First-principles data

| Crystal | Space group | System | lab value | Method | Remark | Result |
|---|---|---|---|---|---|---|
| thallium iodide TlI | - | 2D slab, +1.5% in-plane biaxial strain | - | GGA-PBE | - | valence band maximum below the vacuum level 5.5 eV |
| Pb₂Sn₄S₃Se₃ | P2/m | - | - | MACE-MPA-0 (machine-learned potential) | - | frequency of the lowest Γ-point optical mode (negative values denote imaginary frequencies) -81.60 cm-1 |
| titanium vanadium oxide Ti₃VO₈ | C2/m | - | - | SevenNet-0 (machine-learned potential) | without LO-TO splitting | top zone-centre optical mode 735 cm-1 |
| Fe-Pt-Ni compound FePt₃Ni₂ | Pmmm | - | - | PET-OMat-S (machine-learned potential) | - | K0 180 GPa |
| iron nickel boride FeNiB₂ | Pmn2₁ | - | - | GGA-PBE | doubtful | DOS within ~0.2 eV of EF 0.275 states/eV per atom |
| hafnium zirconium oxide HfZrO₄ | P4̄m2 | - | - | RPBE | - | atomic volume 12 A^3/atom |
| wurtzite GaP | P63mc | - | GaP (F-43m): bulk modulus 88 GPa (293 K) | GGA-PBEsol | - | K0 84 GPa |
| Ni-Cu-Sn compound Ni₃Cu₃Sn₂ | R3̄m | - | - | revPBE | doubtful: it includes the strain energy of another functional's geometry | formation energy per atom 0.0 eV per atom |
| t-ZrO₂ | - | applied [001]–[100] shear of +3% | - | GGA-PBE | - | CBM effective mass 0.82 mₑ |
| Al₂PAs | R3m | (0001) plane strained biaxially by -2.4% | - | GGA-PBE | - | elastic strain energy 14.06 meV/atom; mean in-plane stress σ∥ (positive = tensile) -4.362 GPa |
| V-Mn-Ag compound VMnAg₅ | Cm | applied [010]–[001] shear of +1.12% | - | PET-OMat-S (machine-learned potential) | not the ground state | elastic strain energy 0.387 meV/atom; σ_shear 0.629 GPa |
| cubic HfO2 | Fm-3m | - | HfO2 (phase not stated): formation enthalpy -1113.5 kJ/mol, or -3.8469 eV/atom (298 K) | PBE+D3(BJ) | - | formation energy per atom -3.5 eV per atom |
| GeSi₃ | P4̄m2 | - | - | r²SCAN | - | calculated bandgap energy 0.6 eV |
| TiCoPtAl | Pmmm | - | - | GGA-PBEsol | - | atomic volume 13 A^3/atom |
| Al7N4P3 | R3m | - | - | GGA-PBEsol | - | atomic volume 14 A^3/atom |
| β-brass (CuZn) | Pm-3m | - | - | GGA-PBEsol | - | DOS within ~0.4 eV of EF 0.243 states/eV per atom |
| yttrium manganese aluminum antimonide Y₂Mn₂AlSb | Amm2 | - | - | GGA-PBEsol | - | lattice parameter along the a axis 5.721 Å; unit-cell parameter b 3.928 Å; unit-cell edge length c 10.86 Å; density 5.939 g/cm³; average nearest-neighbor distance 2.735 Å |
| SnSi₃C₂Ge₂ | Cmm2 | - | - | GGA-PBEsol | - | atomic volume 16 A^3/atom |
| barium sulfide BaS | Pm3̄m | - | BaS (NaCl structure, Fm-3m): smallest direct gap 3.94 eV (2 K, at X) | HSE | - | calculated minimum direct band gap 2.461 eV |
| bismuth lead niobium oxide BiPb₂NbO₆ | P4/mmm | - | - | MACE-MPA-0 (machine-learned potential) | - | frequency of the lowest Γ-point optical mode (negative values denote imaginary frequencies) -265.5 cm-1 |
| CuTe2Br | - | sheet | - | LAK | - | valence band maximum below the vacuum level 5.2 eV |
| PbGeSi₆ | P3m1 | - | - | GFN1-xTB (tight binding) | - | elastic constant C33 125.2 GPa; elastic constant C44 21.57 GPa |
| PbSi₃C₂Ge₂ | Cmm2 | -3% uniaxial deformation along [001] | - | GFN1-xTB (tight binding) | - | DOS within ~0.2 eV of EF 0.279 states/eV per atom; elastic strain energy 5.557 meV/atom; uniaxial tensile stress (negative in compression) -3.188 GPa |
| In4P3As | Cm | +1.5% biaxial strain in the (001) plane, other dimensions held | - | rSCAN | - | CBM effective mass 0.05 mₑ |
| CaHgOS | P6₃mc | (0001) plane strained biaxially by +0.8% | - | HSE06@PBE | - | calculated minimum direct band gap 1.786 eV |
| Bi2Ga2SeTe2S3 | - | sheet | - | PBE0@PBE | doubtful | E_vac − E_CBM 4.6 eV |
| yttrium scandium indium nitride YScInN₃ | Imm2 | (001) plane strained biaxially by -0.8% | - | GGA-PBEsol | - | lattice parameter along the a axis 3.278 Å; unit-cell parameter b 4.648 Å; unit-cell edge length c 9.855 Å; density 6.429 g/cm³; average nearest-neighbor distance 2.275 Å; shortest Y–neighbor distance in the first coordination shell 2.328 Å |
| CaCuO2 | P4/mmm | - | - | GGA-PBE | - | elastic constant C13 26.95 GPa; elastic constant C33 181.5 GPa; elastic constant C44 36.47 GPa; polycrystalline Poisson's ratio ν (Hill average) 0.269; longitudinal wave velocity of the polycrystalline aggregate 6.704 km/s; polycrystalline shear wave velocity 3.770 km/s |
| Au-In-Sn compound AuInSn | Amm2 | - | - | GGA-PBEsol | - | formation energy per atom -0.2 eV per atom |
| niobium tungsten tantalum germanide NbWTa₂Ge₈ | Pmmm | - | - | PET-OMAD-S (machine-learned potential) | - | atomic volume 16 A^3/atom |
| Sc3Co2Ge3 | Cmcm | +1% biaxial strain in the (001) plane | unstrained Sc3Co2Ge3 (Cmcm): volume 16.76 Å³/atom (diffraction) | MACE-MPA-0 (machine-learned potential) | - | atomic volume 17 A^3/atom |
| TlScS2 | P63/mmc | +2% biaxial strain in the (0001) plane, other dimensions held | unstrained TlScS2 (P63/mmc): band gap 1.51 eV (optical) | HSE | - | calculated bandgap energy 1.5 eV |